We ran DFT-PBEsol on Pd2P4S11O in P2 and found that its polycrystalline shear wave velocity is 1.969 km s⁻¹ and its elastic Debye temperature θD is 237.2 K.
When CdHgO₂ in P6₃/mmc is calculated with DFT-HSE06, the volume per atom is 16.6 A^3/atom. Experiment gives CdHgO2 (C2/m) a volume of 15.04 Å³/atom (diffraction).